{"formula": "Ir2P", "sg": "Fm-3m", "case": "(111) surface, 6.5 Å film", "xc": "RPBE", "density of states within about 0.2 eV of the Fermi level [states/eV per atom]": 0.545}
{"formula": "Ga2AlAs3", "sg": "P1", "xc": "PBEsol", "lattice constant a [Å]": 4.024, "lattice constant b [Å]": 6.969, "lattice constant c [Å]": 10.63}
{"formula": "Li2Si", "sg": "R-3m, rhombohedral", "case": "Ge at the Si position (Ge_Si), 1/8 substitution", "xc": "r2SCAN", "lattice constant a [Å]": 4.344, "lattice constant c [Å]": 18.47, "mean distance from the doped site to its nearest neighbour [Å]": 2.316, "change in volume per atom [%]": 0.379}
{"formula": "Si(001) slab", "sg": "C2/m, monoclinic", "case": "H-capped slab of thickness 17.4 Å", "xc": "PBEsol", "ionization energy [eV]": 4.73}
{"formula": "CsRbSe3", "sg": "Cmc21, orthorhombic", "xc": "rSCAN", "remark": "doubtful: it includes the strain energy of another functional's geometry", "energy of mixing from Rb2Se3 and Cs2Se3 in the Cmc21 structure [meV/atom]": 14.33}
{"formula": "Ti7Nb3Si6", "sg": "P-62m", "xc": "WC", "density of states within about 0.4 eV of the Fermi level [states/eV per atom]": 0.860}
{"formula": "cubic ZrN", "xc": "PBEsol", "volume [Å³ per atom]": 11.8, "experimental value": "volume = 11.99 Å³/atom (diffraction)"}
{"formula": "ScTaN2", "sg": "P63/mmc, hexagonal", "case": "P at the N position (P_N), 1/16 substitution", "xc": "r2SCAN", "substitution energy [eV]": 4.02}
{"formula": "Tl4C2TeSe", "sg": "R3m, rhombohedral", "xc": "PBEsol", "calculated band gap [eV]": 0.00}
{"formula": "ilmenite TiFeO3(10-11) slab", "case": "8.3 Å thick film", "xc": "r2SCAN", "ionization energy [eV]": 4.06}
{"formula": "ScTiN2(010) slab", "sg": "Pmmn, orthorhombic", "case": "8.8 Å thick film", "xc": "PBE", "density of states within about 0.2 eV of the Fermi level [states/eV per atom]": 0.215}
{"formula": "LiMg2Ag", "sg": "Fm-3m, cubic", "xc": "WC", "calculated band gap [eV]": 0.00}
{"formula": "cubic AlF3", "case": "neutral missing Al atom (v_Al), 32 atoms per supercell", "xc": "r2SCAN", "calculated widest gap near the Fermi level [eV]": 7.932, "calculated gap between filled and empty levels [eV]": 0.152, "experimental value": "undoped AlF3 (R-3c): band gap = 11.0 eV (approximate value)"}
{"formula": "delafossite CuInO2", "sg": "R-3m, rhombohedral", "case": "Mg at the In position (Mg_In), 1/7 substitution", "xc": "PBE", "lattice constant a [Å]": 3.320, "lattice constant c [Å]": 17.50, "mean distance from the doped site to its 6 nearest neighbours [Å]": 2.144, "change in volume per atom [%]": -2.445}
{"formula": "CdCl2", "sg": "R-3m", "xc": "rev-vdW-DF2", "formation energy [eV per atom]": -1.23, "experimental value": "formation enthalpy = -391.5 kJ/mol (298 K)"}
{"formula": "PbSnTeSe", "sg": "P4/mmm", "xc": "PET-OMat-S (machine-learned potential)", "energy of mixing from PbSnTe2 and PbSnSe2 in the P4/mmm structure [meV/atom]": 37.85}